At the DFT (r2SCAN) level, scheelite-type barium tungsten oxide (I41/a) (-2.25% isotropic strain within the (001) plane) shows a unit-cell parameter a of 5.526 Å, a length of lattice vector c of 12.97 Å, a volumetric mass density of 6.460 g/cm³, an average nearest-neighbour interatomic distance of 1.947 Å, a shortest W–neighbor distance in the first coordination shell of 1.791 Å and a longest W–X distance (X = first-shell neighbor) of 1.791 Å. In experiments on unstrained BaWO4 (tetragonal, I41/a), a = 5.64, c = 12.7 Å and the density is 6.4 g/cm³.
According to DFT (r2SCAN), hexagonal Bi2GaTi3Zr3 (P-62m) (+2.4% isotropic strain within the (0001) plane) has a unit-cell parameter a of 7.523 Å, a length of lattice vector c of 3.918 Å, a volumetric mass density of 7.826 g/cm³, an average nearest-neighbour interatomic distance of 2.788 Å, a shortest Bi–neighbor distance in the first coordination shell of 2.987 Å and a longest Bi–X distance (X = first-shell neighbor) of 3.048 Å.
At the HSE06+D3 level, niobium trisulphide-I (-0.8% isotropic strain within the (001) plane) shows a unit-cell parameter a of 4.909 Å, a lattice constant b of 6.634 Å, a length of lattice vector c of 9.315 Å, a volumetric mass density of 4.169 g/cm³, an average nearest-neighbour interatomic distance of 2.229 Å and a shortest S–neighbor distance in the first coordination shell of 1.989 Å. In experiments on NbS3 (P-1), a = 4.963, b = 6.73, c = 9.144 Å (single crystal, single-crystal X-ray diffraction, on the paper's own axes). In experiments on unstrained NbS3 (distorted ZrSe3 type, P-1), the density is 4.143 g/cm³.
According to DFT (r2SCAN), hexagonal Nb2SiC (P63/mmc) (+1% isotropic strain within the (0001) plane) has a unit-cell parameter a of 3.260 Å, a length of lattice vector c of 12.21 Å, a volumetric mass density of 6.680 g/cm³, an average nearest-neighbour interatomic distance of 2.331 Å, a shortest Si–neighbor distance in the first coordination shell of 2.651 Å and a longest Si–X distance (X = first-shell neighbor) of 2.651 Å.
According to DFT (PBEsol), LaCo12B6 (R-3m) has a unit-cell parameter a of 9.342 Å, a length of lattice vector c of 7.352 Å, a volumetric mass density of 8.166 g/cm³ and an average nearest-neighbour interatomic distance of 2.090 Å. Experimentally, LaCo12B6 (R-3m) has a = 9.534, c = 7.512 Å (SrNi12B6 type, 298 K).
At the DFT (r2SCAN) level, monoclinic Cu2AgS2O10 (C2/m) (at 2.5 gigapascals) (remark: doubtful: a label or description may not fit the structure that was computed) shows a unit-cell parameter a of 7.426 Å, a lattice constant b of 6.424 Å, a length of lattice vector c of 7.846 Å, a volumetric mass density of 4.455 g/cm³, an average nearest-neighbour interatomic distance of 1.564 Å and a shortest Ag–neighbor distance in the first coordination shell of 2.196 Å.
At the DFT (PBEsol) level, rhombohedral HgSnPb3Te5 (R3m) shows a unit-cell parameter a of 4.495 Å, a length of lattice vector c of 54.19 Å, a volumetric mass density of 8.293 g/cm³ and an average nearest-neighbour interatomic distance of 3.143 Å.
According to DFT (r2SCAN), tetragonal AlSnIr2Fe2Ti2 (P-4m2) (uniaxial strain ε = -2% along [110]) has a unit-cell parameter a of 4.205 Å, a length of lattice vector c of 6.344 Å, a volumetric mass density of 10.92 g/cm³, an average nearest-neighbour interatomic distance of 2.610 Å, a shortest Fe–neighbor distance in the first coordination shell of 2.600 Å and a longest Fe–X distance (X = first-shell neighbor) of 3.312 Å.
According to DFT (r2SCAN), MoRu2 (C2/m) has a unit-cell parameter a of 9.967 Å, a lattice constant b of 2.728 Å, a length of lattice vector c of 6.459 Å, a volumetric mass density of 11.62 g/cm³, an average nearest-neighbour interatomic distance of 2.627 Å and a cell angle beta (conventional cell) of 104.0 deg.
At the hybrid DFT (HSE06) level, orthorhombic GaInSc3N5 (Imm2) shows a unit-cell parameter a of 3.160 Å, a lattice constant b of 4.519 Å, a length of lattice vector c of 15.76 Å, a volumetric mass density of 5.747 g/cm³ and an average nearest-neighbour interatomic distance of 2.202 Å.
At the DFT (r2SCAN) level, orthorhombic BiAg6Au2 (Immm) (at 6 gigapascals) (remark: doubtful: the k-mesh, or the interpolation on it, may be too coarse) shows a unit-cell parameter a of 3.038 Å, a lattice constant b of 8.769 Å, a length of lattice vector c of 12.04 Å and a longest Bi–X distance (X = first-shell neighbor) of 3.038 Å.
According to DFT (r2SCAN), monoclinic Cd8Mg2S6TeSe3 (Pm) (at 4 gigapascals) has a unit-cell parameter a of 7.179 Å, a lattice constant b of 4.156 Å, a length of lattice vector c of 17.07 Å, a volumetric mass density of 4.952 g/cm³, an average nearest-neighbour interatomic distance of 2.508 Å and a shortest Se–neighbor distance in the first coordination shell of 2.484 Å.
At the DFT (r2SCAN) level, LiGe2 (R-3m) (+3% uniaxial strain along [0001]) shows a unit-cell parameter a of 3.918 Å, a volumetric mass density of 4.155 g/cm³, an average nearest-neighbour interatomic distance of 2.578 Å and an average transverse strain of -0.113 %.
At the DFT (r2SCAN) level, orthorhombic Ag2W2NbAl3 (Pmm2) (at 3 gigapascals) shows a unit-cell parameter a of 3.378 Å, a lattice constant b of 5.930 Å, a length of lattice vector c of 6.326 Å, a volumetric mass density of 9.923 g/cm³, an average nearest-neighbour interatomic distance of 2.696 Å and an average nearest-neighbor distance at the 14-coordinate Al site of 2.922 Å.
At the DFT (PBEsol) level, trigonal CrLiRb2I6 (P-3m1) (-2.25% isotropic strain within the (0001) plane) shows a unit-cell parameter a of 7.702 Å, a length of lattice vector c of 6.917 Å, a volumetric mass density of 4.632 g/cm³, an average nearest-neighbour interatomic distance of 2.944 Å, a shortest Li–neighbor distance in the first coordination shell of 2.880 Å and a longest Li–X distance (X = first-shell neighbor) of 2.880 Å.
At the hybrid DFT (HSE06) level, monoclinic ZnAg2SiS4 (Pc) (uniaxial strain ε = +1.5% along [010]) shows a unit-cell parameter a of 6.419 Å, a lattice constant b of 6.699 Å, a length of lattice vector c of 10.14 Å, a volumetric mass density of 4.280 g/cm³, an average nearest-neighbour interatomic distance of 2.264 Å and a shortest Si–neighbor distance in the first coordination shell of 2.128 Å. When unstrained ZnAg2SiS4 (monoclinic, Pc) is measured, the density is 4.366 g/cm³ (calculated from X-ray cell).
At the DFT (r2SCAN) level, monoclinic ordered Hf0.25Ti0.75Se2 (C2/m) (at 1 gigapascals) shows a unit-cell parameter a of 11.49 Å, a lattice constant b of 7.231 Å, a length of lattice vector c of 6.455 Å, a volumetric mass density of 5.906 g/cm³, an average nearest-neighbour interatomic distance of 2.518 Å and a shortest Se–neighbor distance in the first coordination shell of 2.508 Å.
At the DFT (r2SCAN) level, Ti2Nb4Mo8AlAg (C2/m) (-1.6% uniaxial strain along [100]) shows a unit-cell parameter a of 14.70 Å, a lattice constant b of 4.527 Å, a length of lattice vector c of 7.855 Å, a volumetric mass density of 8.821 g/cm³, an average nearest-neighbour interatomic distance of 2.692 Å and a shortest Al–neighbor distance in the first coordination shell of 2.708 Å.
According to DFT (r2SCAN), Pd (Fm-3m) (+0.75% biaxial strain in the (111) plane) has a unit-cell parameter a of 3.923 Å, a volumetric mass density of 11.71 g/cm³, an average nearest-neighbour interatomic distance of 2.760 Å, a shortest Pd–neighbor distance in the first coordination shell of 2.760 Å, a longest Pd–X distance (X = first-shell neighbor) of 2.788 Å and a lattice strain perpendicular to the (111) planes of -0.794 %. In the lab, unstrained Pd (Fm-3m) shows a density of 12.02 g/cm³ (at STP). In the lab, unstrained Pd (fcc, Fm-3m) shows a = 3.89 Å (298 K).
According to DFT (r2SCAN), Zr2Mn3Al (R-3m) (at 5 GPa) has a unit-cell parameter a of 4.873 Å, a length of lattice vector c of 12.55 Å, a volumetric mass density of 7.222 g/cm³, an average nearest-neighbour interatomic distance of 2.592 Å and an average nearest-neighbor distance at the 6-coordinate Al site of 2.521 Å.
At the hybrid DFT (HSE06) level, tetragonal SnPb4S3Se2 (I4/mmm) (uniaxial strain ε = +1% along [110]) shows a unit-cell parameter a of 4.278 Å, a length of lattice vector c of 30.08 Å, a volumetric mass density of 7.248 g/cm³, an average nearest-neighbour interatomic distance of 2.949 Å, a shortest Sn–neighbor distance in the first coordination shell of 2.969 Å and a longest Sn–X distance (X = first-shell neighbor) of 3.042 Å.
According to DFT (r2SCAN), tetragonal IrCa2O4 (I4/mmm) has a unit-cell parameter a of 3.874 Å, a length of lattice vector c of 12.02 Å, a volumetric mass density of 6.193 g/cm³ and an average nearest-neighbour interatomic distance of 2.043 Å.
According to DFT (PBEsol), orthorhombic VTiO4 (Pmc21) has a unit-cell parameter a of 3.780 Å, a lattice constant b of 8.711 Å, a length of lattice vector c of 5.829 Å, a volumetric mass density of 2.817 g/cm³, an average nearest-neighbour interatomic distance of 1.818 Å and a shortest V–neighbor distance in the first coordination shell of 1.745 Å.
According to HSE06+D3, C10H12N4O5S (P1) has a unit-cell parameter a of 5.198 Å, a lattice constant b of 7.149 Å, a length of lattice vector c of 8.833 Å, a volumetric mass density of 1.669 g/cm³ and an average nearest-neighbour interatomic distance of 1.154 Å. Experiment gives it a = 5.235, b = 7.186, c = 8.997 Å (293 K, X-ray diffraction, on the paper's own axes).